Simulation summary

PBEsol+D3(BJ) predicts that hexagonal ordered GaTe0.5S0.5 (#186) has a cell volume per atom of 24.7 A^3/atom.
MACE-MPA-0 (machine-learned potential) predicts that orthorhombic Mn-Co-Rh-Sn compound MnCoRhSn (#47) has a cell volume per atom of 14.6 A^3/atom.
hybrid DFT (HSE06) predicts that A15 trichromium silicide has a cell volume per atom of 11.0 A^3/atom. Measurements on it find a volume of 11.81 Å³/atom (diffraction).
DFT (LDA) gives Hg4Se2STe (Pm) a cell volume per atom of 28.6 A^3/atom.
r2SCAN+D4 predicts that hexagonal SrCaNCl (#187) has a cell volume per atom of 20.8 A^3/atom.
DFT (PBEsol) gives orthorhombic Zr-Nb-Co compound Zr2NbCo2 (#71) (+3.6% biaxial strain in the (001) plane) a cell volume per atom of 17.1 A^3/atom.
DFT (LDA) predicts that RbNaTeBr4Cl2 (C2) has a cell volume per atom of 33.4 A^3/atom.
DFT (PBEsol) gives orthorhombic Al5Bi2AsSe3 (#25) a cell volume per atom of 27.9 A^3/atom.
DFT (PBEsol) predicts that InAl3As4 (R3m) has a cell volume per atom of 24.1 A^3/atom.
DFT (PBEsol) predicts that rock-salt TiN (Fm-3m) (-1.2% biaxial strain in the (111) plane) has a cell volume per atom of 9.1 A^3/atom. Experiment gives unstrained TiN (Fm-3m) a volume of 9.51 Å³/atom (diffraction).
DFT (PBEsol) gives tetragonal Ca-Sc-Pt compound CaSc2Pt3 (#123) a cell volume per atom of 18.4 A^3/atom.
DFT (r2SCAN) predicts that tetragonal zinc germanium diarsenide (ZnGeAs2) (#115) has a cell volume per atom of 22.5 A^3/atom. In experiments on ZnGeAs2 (I-42d), the volume is 22.40 Å³/atom (diffraction).
DFT (r2SCAN) predicts that orthorhombic scandium gallium aluminum nitride ScGa2AlN4 (#25) (+3% uniaxial strain along [100]) has a cell volume per atom of 12.0 A^3/atom.
r2SCAN+rVV10 predicts that rhombohedral Co3RuGeSi3 (#146) has a cell volume per atom of 11.5 A^3/atom.
r2SCAN+SOC gives CrB-type NbB (Cmcm) (+3% biaxial strain in the (010) plane) a cell volume per atom of 12.0 A^3/atom. As measured, unstrained NbB (Cmcm) has a volume of 11.39 Å³/atom (diffraction).
rVV10 gives tetragonal Bi2OS2 (#129) (+1% biaxial strain in the (001) plane) a cell volume per atom of 23.0 A^3/atom.
DFT (r2SCAN) gives rhombohedral ZnAlAsSe (#160) (-1.5% biaxial strain in the (0001) plane) a cell volume per atom of 22.3 A^3/atom.
PET-OMAD-S (machine-learned potential) predicts that orthorhombic ordered In0.5Al0.5P (#25) has a cell volume per atom of 22.8 A^3/atom.
DFT (PBEsol) gives NbWRu6Si4 (I4/mmm) (-1% uniaxial strain along [001]) a cell volume per atom of 13.1 A^3/atom.
MS-B86bl predicts that monoclinic potassium diiodoaurate(I) (KAuI2) (#12) has a cell volume per atom of 62.6 A^3/atom.
DFT (PBEsol) predicts that defect chalcopyrite cadmium gallium sulfide (#82) has a cell volume per atom of 22.1 A^3/atom. As measured, CdGa2S4 (I-4) has a volume of 22.37 Å³/atom (diffraction).
PET-MAD-S 1.6 (machine-learned potential) predicts that monoclinic barium calcium niobium oxide Ba2CaNbO6 (#12) (-4.5% uniaxial strain along [100]) has a cell volume per atom of 15.1 A^3/atom.
PET-MAD-S 1.6 (machine-learned potential) predicts that monoclinic Cu2Ga2TeS3 (#5) has a cell volume per atom of 20.6 A^3/atom.
hybrid DFT (HSE06) predicts that orthorhombic SnSi4C (#44) (at 8 GPa) has a cell volume per atom of 17.1 A^3/atom.
DFT (r2SCAN) gives rhombohedral francium zinc phosphide Fr4ZnP2 (#166) a cell volume per atom of 45.4 A^3/atom.
SevenNet-l3i5 (machine-learned potential) gives trigonal PNO (#145) a cell volume per atom of 11.6 A^3/atom.
DFT (r2SCAN) gives tetragonal ordered In0.25Al0.75Sb (#121) a cell volume per atom of 30.8 A^3/atom.
r2SCAN+SOC gives trigonal strontium calcium nitride SrCa2N2 (#164) a cell volume per atom of 18.4 A^3/atom.
DFT (r2SCAN) gives Ba3SrSSe3 (Pmmm) a cell volume per atom of 34.4 A^3/atom.
DFT (r2SCAN) predicts that tetragonal magnesium zinc oxide MgZn2O3 (#139) (at 3 GPa) has a cell volume per atom of 9.5 A^3/atom.
DFT (PBEsol) gives famatinite-type Cu3SbSe4 a cell volume per atom of 22.1 A^3/atom. Measurements on Cu3SbSe4 (I-42m) find a volume of 22.59 Å³/atom (diffraction).
PET-MAD-S 1.6 (machine-learned potential) gives tetragonal BaYSe2F (#123) a cell volume per atom of 27.4 A^3/atom.